Simulation summary

- skutterudite ThPt4Ge12: r²SCAN theoretical band gap 0.00 eV; vs measured: band gap = 0 eV (a metal, no gap)
- TlMoO3(IO3) in Pna21, No. 33: r²SCAN energy of formation -1.24 eV/atom
- Mg3ZnO4 in Pm-3m, No. 221: HSE06 theoretical least direct gap 5.29 eV
- Ba3PbS in Pm-3m, No. 221: HSE06 with spin-orbit coupling band gap by HSE06 with spin-orbit coupling 0.00 eV, inversion energy by HSE06 (negative if inverted) -0.49 eV